Calculated properties

compound & space group & case & method & remark & result & lab value \\
\hline
LaSi & Cmcm & - & r²SCAN & without LO-TO splitting & maximum zone-center phonon frequency (no LO-TO splitting) 305 cm^-1 & - \\
Zr$_5$FeAs$_3$ & P6$_3$/mcm & - & PBE & - & largest on-site spin moment 1.520 μB & - \\
In4GaAl2As7 & R3m & - & MACE-MPA-0 (machine-learned potential) & without LO-TO splitting & maximum zone-center phonon frequency (no LO-TO splitting) 332 cm^-1 & - \\
TaP & P-62m & - & r2SCAN+SOC & - & E$_f$ -0.41 eV/atom & - \\
Fe$_4$Co$_2$PtNi & C2/m & ε$_{biax}$ = -1% in the (001) plane & PBE & - & volume per atom 11.9 Å^3/atom & - \\
Hf$_3$TiO$_8$ & I$\bar{4}$2m & - & HSE06+D3(BJ)-ATM & - & computed band-gap energy 5.10 eV & - \\
HfSiO$_4$ & F$\bar{4}$3m & using the GeSiO$_4$ cell parameters & PBE+rVV10L & - & computed band-gap energy 4.77 eV & unstrained HfSiO4 (amorphous): band gap = 6.0 eV \\
GaNbP$_2$I$_2$ & P2/m & - & PBE+D3(BJ) & - & volume per atom 24.0 Å^3/atom & - \\
MnP-type FeAs & Pnma & -0.8% biaxial strain in the (001) plane & PBEsol & - & a 5.340 angstrom; b 3.193 angstrom; c-axis lattice parameter 6.000 angstrom; calculated density 8.490 g/cm3; average nearest-neighbor distance 2.298 angstrom; minimum first-shell coordination distance d$_{min}$ of As 2.298 angstrom & FeAs (Pnma): a = 5.456, b = 3.328, c = 6.031 Å (4 K, neutron powder diffraction, on the paper's own axes); unstrained FeAs (Pnma): density = 7.83 g/cm³ (298 K) \\
LaYAl$_2$O$_6$ & I$\bar{4}$2m & uniaxially strained by +0.8% along [100] & SevenNet-0 (machine-learned potential) & - & E$_{strain}$ 0.518 meV per atom; stress along the uniaxial loading direction (positive for tension) 1.923 GPa & - \\
NiAg$_3$In$_8$ & C2 & uniaxially strained by +1% along [001] & PBE & doubtful & average DOS within approximately ±0.4 eV of the Fermi level 0.379 states/eV per atom & - \\
HfZrGe2O8 & C2/m & +1.5% uniaxial strain along [010] & AM05 & - & directional harmonic mean hole mass ⟨1/m$_h$*⟩⁻¹ 1.728 m0 & - \\
ZrS$_2$ & Pca2$_1$ & uniaxially strained by -0.75% along [100] & PBEsol & - & directional harmonic mean hole mass ⟨1/m$_h$*⟩⁻¹ 0.388 m0; E$_{strain}$ 0.505 meV per atom; stress along the uniaxial loading direction (positive for tension) -1.109 GPa & - \\
HfTi$_3$C$_2$N$_2$ & Pmm2 & - & PBEsol & - & average DOS within approximately ±0.2 eV of the Fermi level 0.273 states/eV per atom & - \\
PbI$_2$ & - & nanosheet, in-plane strain: +2%, biaxial & PBE & - & EA 4.11 eV & - \\
Mg2SnSiN4 & C2 & +1.2% biaxial strain in the (001) plane & SevenNet-l3i5 (machine-learned potential) & - & E$_{strain}$ 2.847 meV per atom; mean biaxial stress (tension positive) 3.011 GPa & - \\
WSe$_3$ & P4/nmm & - & PBE & - & E$_f$ 0.14 eV/atom & - \\
ZrSnS$_4$ & P3m1 & - & rev-vdW-DF2 & - & volume per atom 22.9 Å^3/atom & - \\
CdZnS$_2$ & P3m1 & ε$_{biax}$ = +1.5% in the (0001) plane & PET-MAD-S 1.6 (machine-learned potential) & - & E$_{strain}$ 3.407 meV per atom; mean biaxial stress (tension positive) 1.607 GPa & - \\
Sn$_2$ZnO$_3$ & P4/nmm & - & rev-vdW-DF2 & - & volume per atom 17.3 Å^3/atom & - \\
VTi$_2$ZrN$_4$ & P2/m & ε$_{biax}$ = +2% in the (010) plane & PET-OMat-S (machine-learned potential) & - & volume per atom 10.4 Å^3/atom & - \\
wurtzite SiGe & P63mc & - & optB88-vdW & - & polycrystalline shear modulus in the Voigt-Reuss-Hill approximation 55.61 GPa; Hill Young's modulus E$_H$ 132.3 GPa; ΔE (vs. Cm phase) 36.35 meV per atom; VRH Poisson's ratio 0.190; H$_V$ (empirical estimate) 8.397 GPa & - \\
CdMnSeTe & R3m & uniaxially strained by +2% along [0001] & LDA & not the ground state & magnetization M 1.25 μ_B/atom & - \\
AgCu$_4$NiSn$_2$ & R3m & at 2 gigapascals & WC & - & average DOS within approximately ±0.2 eV of the Fermi level 0.307 states/eV per atom & - \\
LiGaS$_2$ & R$\bar{3}$m & - & SCAN & - & E$_f$ -1.04 eV/atom & - \\
ScGe$_2$SbTe$_5$ & P3m1 & ε$_{biax}$ = -1.5% in the (0001) plane & GLLB-SC & doubtful & electron band mass 0.68 m0 & - \\
Ga$_2$Al$_2$NP$_3$ & Pm & applied [010]–[001] shear of +3% & GFN1-xTB (tight binding) & - & E$_{strain}$ 2.035 meV per atom; stress in shear 1.108 GPa & - \\
Li$_2$BiNbO$_6$ & R$\bar{3}$ & at 6 gigapascals & PBE & - & volume per atom 11.1 Å^3/atom & - \\
GeSi$_3$ & P$\bar{4}$m2 & ε$_{biax}$ = +1.5% in the (100) plane & B3LYP & - & computed E$_g$ (direct) 1.917 eV & - \\
L12 ScAl$_3$ & Pm$\bar{3}$m & - & PBEsol & - & average DOS within approximately ±0.2 eV of the Fermi level 0.330 states/eV per atom; avg. Fermi velocity v$_F$ 7.137 10⁵ m/s & - \\
Ta$_2$Nb$_2$VMoN$_6$ & P$\bar{6}$ & uniaxially strained by +1% along [0001] & r2SCAN+rVV10 & - & average DOS within approximately ±0.4 eV of the Fermi level 0.339 states/eV per atom & - \\
Hf$_2$S$_3$Se & - & nanosheet & r2SCAN+SOC & doubtful: it includes the strain energy of another functional's geometry & E$_f$ -1.74 eV/atom & - \\